Simulation summary

According to SCAN, a neutral F interstitial in Ge3SiO8 in P2 (24-atom cell) has a net μ_spin per cell of 1 Bohr magnetons and a largest local magnetic moment (spin contribution) of 0.430 Bohr magnetons.

According to PBEsol, antifluorite K2S has an average volume per atom of 33.0 Å3/atom. As measured, it has a volume of 33.65 Å³/atom (diffraction).

At the PBEsol level, Mg3CdMn2O6 in Cm shows a crystal density of 4.202 g cm⁻³, an average nearest-neighbor distance of 2.005 Å, a cell parameter a of 17.71 Å, a unit cell dimension b of 3.332 Å, a lattice constant c of 5.238 Å and a cell angle beta (conventional cell) of 90.27 °.

At the PET-MAD-S 1.6 (machine-learned potential) level, a (11-20)-oriented surface of ZnSiBi2 in R3m (4.5 Å film) shows a surface formation energy of 0.37 J m-2.

According to LDA, a sheet of BiSbSe3 in R3m (2 layers) has an electron affinity (EA) of 5.34 eV.

According to rSCAN, the Ni_{Co} defect in CoFe in P-3m1 (under +1.5% of biaxial strain in the (0001) plane, 25% Ni) (remark: not the ground state) has a DOS within ~0.4 eV of EF of 0.888 states/eV per atom, a degree of spin polarisation around EF of -69.38 %, a net μ_spin per cell of 16.2 Bohr magnetons and a largest local magnetic moment (spin contribution) of 2.725 Bohr magnetons.

At the HSE06 level, a neutral Ni vacancy in RbNiCl3 in P63/mmc (30-atom cell) shows a theoretical maximum gap around the Fermi energy of 3.013 eV, a theoretical energy gap between occupied and unoccupied states of 0.264 eV, a net μ_spin per cell of 8 Bohr magnetons and a largest local magnetic moment (spin contribution) of 1.587 Bohr magnetons.

At the PBEsol level, the Nb_{Ta} defect in L12 TaCo3 in Pm-3m (1 in 8) shows a cell parameter a of 3.589 Å, a mean dopant–neighbour distance over the 12 closest atoms of 2.537 Å and a volumetric strain based on volume per atom of -0.020 %.

At the LDA level, a (0001)-oriented surface of ScInO3 in R-3 (14.2 Å film) shows an ionisation energy of 6.52 eV.

At the PET-OMat-S (machine-learned potential) level, HfTiGe2Si2 in F222 shows a formation energy of -0.43 eV per atom.

According to HSE06@PBE, a (010)-oriented surface of Ga2AlAs2Sb in Cm (8.4 Å film) has an ionisation energy of 5.26 eV.

At the LDA level, a (11-20)-oriented surface of GaAl3Sb4 in R3m (6.6 Å film) (remark: doubtful: it includes the strain energy of another functional's geometry) shows a surface formation energy of 0.74 J m-2.